Simulation summary

Task: estimate the LDA result for a 2D form of CdO₄Sn₃ (uniaxial ΔL/L_0 = -1% along the in-plane direction orthogonal to a shortest lattice vector).
Answer: calculated E_g 1.88 eV

Task: estimate the r²SCAN result for tetragonal BaMnPd₂ (space group P4/mmm, #123).
Answer: N(E) within ~0.2 eV of E_F 0.384 states/eV per atom, mean Fermi speed 4.972 10⁵ m/s, spin polarisation in the vicinity of the Fermi level 19.42 % and maximum spin magnetic moment on a single atom 4.314 μB

Q: What does GGA-PBE give for orthorhombic indium oxide (In₂O₃) (space group Pbcn, #60) (ε_biax = -0.5% in the (100) plane)?
A: The unit cell dimension a is 8.131 Å, the cell parameter along the b axis is 5.565 Å, the c lattice constant is 5.656 Å, the crystal density is 7.205 g/cm^3, the mean nearest-neighbour distance is 2.164 Å and the shortest In nearest-neighbour distance is 2.158 Å.
As measured, In2O3 (Pbcn) has a = 7.929, b = 5.482, c = 5.59 Å (powder, on the paper's own axes). As measured, unstrained In2O3 (cubic, Ia-3) has a density of 7.18 g/cm³ (298 K).

Q: What does PBE+D3(BJ) give for monoclinic F₃P₃PtTa₂ (space group Cm, #8)?
A: The V/N is 16.1 Å3/atom.

Q: What does GGA-PBE give for monoclinic HgPb₆Se₈Zn (space group P2/m, #10)?
A: The crystal density is 7.532 g/cm^3, the mean nearest-neighbour distance is 2.772 Å, the unit cell dimension a is 7.611 Å, the cell parameter along the b axis is 4.430 Å, the c lattice constant is 14.43 Å and the lattice angle β of the conventional cell is 104.0 degrees.

Task: estimate the GW (G0W0@PBE) result for orthorhombic O₄SiSn (space group Cmmm, #65) (ε_biax = -2% in the (001) plane).
Answer: calculated direct band gap 4.543 eV

Task: estimate the GGA-PBE result for hexagonal gallium phosphide ([112̄0]–[0001] shear strain: +2.4%).
Answer: strain energy per atom 1.555 meV/atom and stress in shear 1.002 GPa

Task: estimate the PET-MAD-S 1.6 (machine-learned potential) result for tetragonal As₂LaPd₂ (space group I4/mmm, #139) (ε_biax = +1.5% in the (001) plane).
Answer: strain energy per atom 3.967 meV/atom and average in-plane stress (σ_xx + σ_yy)/2 (tensile > 0) 2.111 GPa

Task: estimate the rev-vdW-DF2 result for 3R-WS2 (space group R3m).
Answer: V/N 17.9 Å3/atom
As measured, it has a volume of 17.74 Å³/atom (diffraction).

Task: estimate the GGA-PBEsol result for rhombohedral OPPrZn (space group R3̄m, #166) (cell parameters taken from GdZnPO).
Answer: total magnetic moment per atom 0.50 μB/atom

Q: What does rev-vdW-DF2 give for monoclinic Bi₂PdS₆ (space group C2/m, #12)?
A: The average distance from the Bi site to its 5 nearest neighbors is 2.906 Å.

Task: estimate the PBE+D3(BJ) result for PbSiP2 (space group P3m1) (+0.8% biaxial strain in the (0001) plane).
Answer: unit cell dimension a 3.750 Å, c lattice constant 8.438 Å, crystal density 4.802 g/cm^3, mean nearest-neighbour distance 2.353 Å, shortest Pb nearest-neighbour distance 2.639 Å and distance from Pb to its farthest first-shell neighbor 2.639 Å

Q: What does GGA-PBE give for tetragonal PZT 50/50 (Pb₂ZrTiO₆) (space group P4/mmm, #123) (under an applied pressure of 5 GPa)?
A: The wavenumber of the lowest-lying optical phonon at the Brillouin zone centre (negative if imaginary) is -239.4 cm-1.

Q: What does GGA-PBEsol give for rhombohedral Al₃GaO₆ (space group R3, #146)?
A: The calculated E_g is 5.13 eV.
In experiments on Al3GaO6 (alloy, R-3c), the band gap is 7.88 eV (film, XPS energy-loss onset).

Q: What does SevenNet-l3i5 (machine-learned potential) give for monoclinic Pb₂SSe₃Zn₂ (space group Pm, #6)?
A: The wavenumber of the lowest-lying optical phonon at the Brillouin zone centre (negative if imaginary) is 31.51 cm-1.

Task: estimate the PET-OMat-S (machine-learned potential) result for Ti2NbVO8 (space group Pmmm) (-1% biaxial strain in the (001) plane).
Answer: V/N 11.0 Å3/atom